{"formula": "cubic PbHfO₃", "sg": "Pm3̄m", "xc": "HSE06 hybrid DFT", "calculated E_g^dir [eV]": 3.50, "ρ_calc [g/cc]": 10.21, "formation energy with respect to competing phases [meV/atom]": 79, "experiment": "PbHfO3 (perovskite, Pbam): band gap = 3.4 eV (optical measurement)"}
{"formula": "CaHfO3", "sg": "R3c", "xc": "HSE06 hybrid DFT", "calculated E_g^dir [eV]": 6.43, "bandgap calculated with spin–orbit coupling (SOC) [eV]": 6.36, "ρ_calc [g/cc]": 6.79, "formation energy with respect to competing phases [meV/atom]": 12}
{"formula": "tetragonal ordered Ta₀.₅Nb₀.₅O₂", "sg": "I4₁", "xc": "HSE06 hybrid DFT", "calculated E_g^dir [eV]": 1.44, "bandgap calculated with spin–orbit coupling (SOC) [eV]": 1.27}
{"formula": "orthorhombic CsCuO₂", "sg": "Cmcm", "xc": "HSE06 hybrid DFT", "calculated E_g^dir [eV]": 3.34, "bandgap calculated with spin–orbit coupling (SOC) [eV]": 3.07, "ρ_calc [g/cc]": 4.29, "formation energy with respect to competing phases [meV/atom]": -32}
{"formula": "hexagonal VSe", "sg": "P6₃/mmc", "xc": "HSE06 hybrid DFT", "calculated E_g^dir [eV]": 2.97}
{"formula": "monoclinic YTa(AsO₄)₂(SO₄)", "sg": "Cc", "xc": "HSE06 hybrid DFT", "calculated E_g^dir [eV]": 5.18, "bandgap calculated with spin–orbit coupling (SOC) [eV]": 5.10}
{"formula": "orthorhombic Ca₃SiBr₂", "sg": "Immm", "xc": "HSE06 hybrid DFT", "calculated E_g^dir [eV]": 0.75, "bandgap calculated with spin–orbit coupling (SOC) [eV]": 0.60}
{"formula": "monoclinic BiCuW₂O₈", "sg": "C2/m", "xc": "r²SCAN+rVV10", "calculated E_g^dir [eV]": 1.48, "experiment": "BiCuW2O8 (triclinic, P-1): smallest direct gap = 1.97 eV (powder, steady-state photoluminescence)"}